First-principles data

hybrid DFT (HSE06) run on Cs2CaSnO4 (space group P-1), P-1 order finished: V/N = 17.4 Å³ per atom
DFT (r2SCAN) run on AgCdTi₄ (space group Pmmn, no. 59) finished: V/N = 17.6 Å³ per atom
hybrid DFT (HSE06) run on R-Nb2O5 (space group C2/m), +0.75% biaxial strain in the (100) plane finished: V/N = 14.0 Å³ per atom; vs measured: unstrained Nb2O5 (C2/m): volume = 14.64 Å³/atom (diffraction)
SevenNet-0 (machine-learned potential) run on CoMo₄Ru₃ (space group I4/mmm, no. 139) finished: V/N = 14.5 Å³ per atom
WC run on CuGaMg₄ (space group I422, no. 97), under 8 GPa finished: V/N = 16.9 Å³ per atom
DFT (r2SCAN) run on Ba2GaNbO6 (space group Fm-3m) finished: V/N = 13.1 Å³ per atom
r2SCAN+D3(BJ) run on S₂Se₄V₂W (space group Cm, no. 8) finished: V/N = 19.0 Å³ per atom
DFT (r2SCAN) run on Ba4SbTe2I (space group I4/mmm) finished: V/N = 44.8 Å³ per atom
SevenNet-0 (machine-learned potential) run on In3Se (space group R-3m) finished: V/N = 28.7 Å³ per atom
GFN1-xTB (tight binding) run on CuRh₈ (space group I4/mmm, no. 139) finished: V/N = 14.2 Å³ per atom
DFT (r2SCAN) run on As₄CaMg₅ (space group P3̄m1, no. 164), ε_biax = +1% in the (0001) plane finished: V/N = 22.5 Å³ per atom
rev-vdW-DF2 run on VPtSe3Te (space group Cm), +3% biaxial strain in the (100) plane finished: V/N = 22.2 Å³ per atom
PET-OMAD-S (machine-learned potential) run on SrMoO3 (space group Imma) finished: V/N = 12.4 Å³ per atom
DFT-PBEsol run on CoFe₆Ni₅ (space group P2/m, no. 10), under 6 GPa finished: V/N = 10.5 Å³ per atom
DFT (r2SCAN) run on AgMgP (space group P4/nmm, no. 129) finished: V/N = 17.7 Å³ per atom
DFT-PBEsol run on copper(I) vanadate (space group I4̄2m, no. 121) finished: V/N = 11.3 Å³ per atom
PET-OMAD-S (machine-learned potential) run on AsMoSbTa (space group Imm2, no. 44) finished: V/N = 18.3 Å³ per atom
DFT-PBEsol run on B3 beryllium telluride finished: V/N = 22.0 Å³ per atom
DFT-PBEsol run on Sr3V2O8 (space group C2), +0.8% biaxial strain in the (001) plane finished: V/N = 14.0 Å³ per atom; vs measured: unstrained Sr3V2O8 (R-3m): volume = 14.10 Å³/atom (diffraction)
DFT (r2SCAN) run on HfLi₂SSe₂ (space group C2/m, no. 12) finished: V/N = 20.9 Å³ per atom
MACE-MPA-0 (machine-learned potential) run on AlMg₂Pd (space group P4/mmm, no. 123), -3.6% uniaxial deformation along [100] finished: V/N = 17.2 Å³ per atom
rVV10 run on KrF2 (space group P42/mnm), at 4 GPa finished: V/N = 17.2 Å³ per atom
SOGGA run on yttrium sulfide (space group P2₁/m, no. 11) finished: V/N = 23.7 Å³ per atom
DFT-PBEsol run on Fe3Ni5 (space group R-3m), -1.6% biaxial strain in the (0001) plane finished: V/N = 10.4 Å³ per atom
SevenNet-l3i5 (machine-learned potential) run on NV₂Zr (space group Cmmm, no. 65), under 10 GPa finished: V/N = 13.0 Å³ per atom
BEEF-vdW run on BaSe₂Te (space group P4mm, no. 99) finished: V/N = 32.8 Å³ per atom
DFT (LDA) run on 2H-MoTe2 (space group P63/mmc), -0.75% biaxial strain in the (11-20) plane finished: V/N = 23.8 Å³ per atom; vs measured: unstrained MoTe2 (P63/mmc): volume = 24.96 Å³/atom (diffraction)
DFT (r2SCAN) run on cubic barium titanate, ε_biax = -0.8% in the (001) plane finished: V/N = 12.6 Å³ per atom; vs measured: unstrained BaTiO3 (Pm-3m): volume = 12.89 Å³/atom (diffraction)
PET-MAD-S 1.6 (machine-learned potential) run on Cu3Al (space group P63/mmc) finished: V/N = 12.0 Å³ per atom
DFT (r2SCAN) run on PbMg2As2O8 (space group R-3) finished: V/N = 12.2 Å³ per atom
DFT-PBEsol run on CaGa₂La₂Ni₄ (space group C2/m, no. 12) finished: V/N = 18.7 Å³ per atom
DFT-PBEsol run on MoSn2 (space group Fddd) finished: V/N = 20.4 Å³ per atom